DFT results

Q: What does HISS give for orthorhombic Sr3PdP4 (Immm, no. 71) (remark: doubtful)?
A: The computed Eg^dir is 0.346 eV.

Q: What does r2SCAN+D3(BJ) give for a two-dimensional (2D) nanosheet of monoclinic RhTeCl (C2/m, no. 12) (2-layer-thick film)?
A: The computed Eg^dir is 1.165 eV.
In the lab, bulk RhTeCl (C2/m) shows a band gap of 0.7 eV (295 K, transmission EELS excitation onset).

Task: estimate the HSE06+D3(BJ) result for a two-dimensional (2D) nanosheet of trigonal Ac2SiBr2 (P-3m1, no. 164) (1 monolayer).
Answer: computed Eg^dir 0.952 eV

Q: What does HSE06 give for monoclinic HgPb2Br4(001) (C2/m, no. 12) (14.4 Å thick)?
A: The computed Eg^dir is 2.849 eV.

Task: estimate the HSE06 result for monoclinic ordered InP0.5As0.5 (Cm, no. 8).
Answer: computed Eg^dir 0.822 eV

Q: What does r2SCAN+SOC give for hexagonal CaCuSb(11-20) (P63/mmc, no. 194) (8.8 Å thick)?
A: The computed Eg^dir is 0.985 eV.

Task: estimate the HISS result for the (010) surface of La2ZnPtO6 (P21/c) (8.6 Å film).
Answer: computed Eg^dir 2.490 eV

Task: estimate the LDA result for trigonal KNaPH(11-20) (P3m1, no. 156) (14.9 Å thick).
Answer: computed Eg^dir 0.991 eV

Q: What does PBEsol+D3(BJ) give for a (11-20) film of HgZn2S3 (about 8 Å thick (on the ordered crystal's own axes), with Te for the outermost S)?
A: The computed Eg^dir is 1.654 eV.

Task: estimate the TPSS result for orthorhombic InAl2Sb3(010) (Imm2, no. 44) (13.3 Å thick).
Answer: computed Eg^dir 1.282 eV

Task: estimate the HSE06 result for orthorhombic ordered Mg0.5Cd0.5S0.5Se0.5(100) (Pmn21, no. 31) (10.4 Å thick).
Answer: computed Eg^dir 3.167 eV

Q: What does WC give for Cs3Au2Br (P4/mmm)?
A: The computed Eg^dir is 2.336 eV.